Li2AgAsI6 (R-3), at 2 GPa by GGA-PBEsol => hole effective mass m_h* harmonically averaged over directions 0.463 m_e
rhombohedral BaGa₂In₂O₇ (No. 155) by LAK (remark: doubtful) => hole effective mass m_h* harmonically averaged over directions 6.162 m_e
orthorhombic Ga₂SiO₅ (No. 62) by r²SCAN => electron effective mass m* 0.36 m_e
monoclinic CI₃F₃Si (No. 12), at 1.5 GPa by HSE06+D3 => lattice parameter along the a axis 12.26 Å, cell parameter along the b axis 10.13 Å, unit-cell edge length c 6.726 Å, ρ 3.852 g/cc, average nearest-neighbour interatomic distance 1.817 Å, shortest I–X distance (X in the first shell) 2.392 Å
rhombohedral Pt₂Se₃ (No. 166) by r²SCAN+rVV10 => mean atomic volume 20.3 Å3/atom
orthorhombic MnFeCo₆ (No. 65) by GGA-PBEsol (remark: doubtful) => mean atomic volume 10.3 Å3/atom
orthorhombic ScBi₂Sb (No. 36) by HSE06 => DOS near E_F (about ±0.2 eV) 0.450 states/eV per atom, Hill-averaged shear modulus G_H 26.81 GPa, polycrystalline Young's modulus (Hill) 69.10 GPa, ν_H 0.288, longitudinal acoustic velocity (polycrystalline average) 3.190 km/s, speed of sound (shear waves, polycrystal) 1.739 km/s
Pd5Ag (C2/m) by r²SCAN => calculated VBM–CBM gap 0.00 eV
cubic xenon (Xe) (No. 229) by PET-MAD-S 1.6+D3(BJ) (machine-learned potential) => mean atomic volume 60.9 Å3/atom
Co2FeSi (Fm-3m) by r²SCAN => DOS near E_F (about ±0.2 eV) 0.149 states/eV per atom, spin polarisation in the vicinity of the Fermi level 81.11 %, maximum site-projected spin moment 3.186 μB; vs measured: ordered moment = 2.6 μB (L2_1 full Heusler, for Fe, 300 K, XMCD at L2)
trigonal VTi₂Si₃C₆ (No. 156), +2% uniaxial strain along [11-20] by LDA => calculated VBM–CBM gap 0.00 eV
Co10CuRu (Cm) by PET-OMat-S (machine-learned potential) => K_0 166 GPa